DFT results

GAM predicts that CaCuAl6 in P4/mmm has a theoretical bandgap energy of 0.00 eV.
DFT-HSE06 gives Rb2MgO2 in Ibam a ΔHf of -1.64 eV atom⁻¹.
DFT (LDA) predicts that Ag₄O₃ in I4₁/amd (in the Cu₄O₃ lattice) has a DOS near EF (about ±0.4 eV) of 0.401 states/eV per atom.
DFT-HSE06 gives RaMg2Se3 in Immm a highest zone-center phonon frequency of the computed cell of 287.6 1/cm.
DFT-HSE06 predicts that Lu3GeSe2 in Immm has a DOS near EF (about ±0.2 eV) of 0.211 states/eV per atom, an isotropic shear modulus μ (Hill approximation) of 53.65 GPa, a VRH-averaged elastic modulus E of 131.2 GPa, a Poisson's ratio (Voigt–Reuss–Hill average) of 0.223, a polycrystalline longitudinal sound velocity of 4.076 km/s and a transverse acoustic velocity vT in polycrystalline form of 2.434 km/s.
DFT-PBEsol predicts that Nb₂B in R3m has a DOS near EF (about ±0.2 eV) of 0.771 states/eV per atom, an unscreened plasma energy averaged over polarisation directions of 3.946 eV, an ωp (basal plane) of 4.667 eV, a ρ × λ (directional average) of 11.68 10⁻¹⁶ Ω m² and a basal-plane resistivity scaling figure of merit (ρ0λ) of 8.661 10⁻¹⁶ Ω m².
DFT-r2SCAN gives B₅PAsSb₃ in R3m a ΔHf of 0.18 eV atom⁻¹.
DFT-HSE06 gives Ru₅PdSi₄ in P4/mmm a theoretical bandgap energy of 0.00 eV.
DFT-r2SCAN gives Ga3BP4 in R3m (-1% uniaxial strain along [0001]) a V/N of 18.0 Å³ per atom.
DFT-r2SCAN gives Fe2Co in C2/m a V/N of 11.5 Å³ per atom.
DFT-PBEsol predicts that Lu₃GaC₂F₄ in Cm (remark: doubtful) has a hole eff. mass (directional harmonic avg.) of 0.818 m_0.
LDA (VWN) predicts that KYSe2 in R3m has a theoretical bandgap energy of 1.88 eV.
DFT-PBEsol gives Fe₉Ge in C2/m (remark: without LO-TO splitting) a highest-frequency Γ mode without LO–TO splitting of 315 1/cm.
RS-DDH+SOC gives BaPbHf₂O₆ in Imm2 a theoretical min. direct gap of 5.101 eV.
DFT-HSE06 predicts that elpasolite cesium sodium iron chloride (remark: without LO-TO splitting) has a highest-frequency Γ mode without LO–TO splitting of 287 1/cm. When it is measured, the highest zone-centre phonon is 299.7 cm⁻¹ (single crystal, 110 K, polarised Raman scattering).
PET-MAD-S 1.6 (machine-learned potential) gives KNa₂ZnH₅ in Immm (biaxial ε∥ = -1.5%, (001) plane) a V/N of 12.4 Å³ per atom.